Crystal  Space group  Case  observed  Theory  Remark  Incompressibility [GPa]
hcp Fe  -  -  Fe (Im-3m): bulk modulus 169.8 GPa (293 K, soft)  PBEsol  -  325
rhombohedral ScGaO3  R3c, No. 161  -  -  r2SCAN  -  194
W  Im-3m  -  bulk modulus 323.2 GPa (bcc)  r2SCAN  -  332
MgZn2Se3  P3m1  -  -  PBE  -  52
trigonal CSi3  P3m1, No. 156  -  -  GFN1-xTB (tight binding)  -  116
Al4SbAs3  P-43m  -  -  PBE  -  61
tetragonal Cd2BeSSe2  I-4m2, No. 119  -  -  PBE  -  56
CdSe  Fm-3m  -  bulk modulus 74 GPa (6-coordinate, high-pressure phase)  RPBE  -  54
InN  -  -  bulk modulus 144 GPa (wurtzite, X-ray diffraction)  PBE  -  122
orthorhombic CdZnSnO4  Pmma, No. 51  -  -  SevenNet-l3i5 (machine-learned potential)  -  134
VWCr2N2  P4mm  -  -  PET-OMat-S (machine-learned potential)  -  296
rhombohedral ScZnAlO4  R3m, No. 160  -  -  PBEsol  -  185
ScGaN2  P4/mmm  on the lattice of ScInN2  -  PBEsol  -  112
cubic CoFe  Pm-3m, No. 221  -  bulk modulus 188 GPa (300 K)  EAM (force field)  -  188
rhombohedral YAlO3  R32, No. 155  -  YAlO3 (Pnma): bulk modulus 200.4 GPa  PBE  -  171
FeTi2Te3Se  Cm  -  -  PET-OMat-S (machine-learned potential)  -  40
Al6PAs3Sb2  Pmm2  -  -  PET-MAD-S 1.6+D3(BJ) (machine-learned potential)  -  65
orthorhombic ordered Ta0.25Nb0.75N  Pmm2, No. 25  -  -  PET-MAD-S 1.6 (machine-learned potential)  -  239
MoP  P-6m2  -  bulk modulus 213 GPa (WC-type hexagonal, powder, 300 K, high-pressure synchrotron XRD)  PBEsol  -  237
tetragonal AgCd  P4/mmm, No. 123  -  -  PET-OMat-S (machine-learned potential)  doubtful: it relaxed to a cell whose proportions differ from the given one's by over 8%  67
hexagonal TiCrSb  P-62m, No. 189  -  -  PET-OMat-S (machine-learned potential)  -  98
orthorhombic In2AlN3  Immm, No. 71  -  -  PBEsol  -  198
NbSi7C8  P3m1  -  -  SevenNet-l3i5 (machine-learned potential)  -  202
tetragonal TaWSi2  P4/mmm, No. 123  -  -  MACE-MPA-0 (machine-learned potential)  -  112
orthorhombic ZrAlB4  Pmmm, No. 47  -  -  PBE  -  216
tetragonal ordered AlP0.6As0.4  I-4m2, No. 119  -  -  LDA  -  83
trigonal SnSSe  P3m1, No. 156  on the lattice of ZrSSe  -  PBE+D3(BJ)  -  44
cubic antiperovskite Ca3SnO  -  -  -  r2SCAN  -  60
2H-GaP  -  -  GaP (F-43m): bulk modulus 88.2 GPa (300 K, from measured elastic constants)  r2SCAN  -  88
CsCl-type NiGa  -  -  -  PET-MAD-S 1.6 (machine-learned potential)  -  145
tetragonal Pt4AgZnIn2  P4/mmm, No. 123  -  -  PET-OMat-S (machine-learned potential)  -  153
Co2NiIn  I4/mmm  -  -  PET-OMat-S (machine-learned potential)  -  150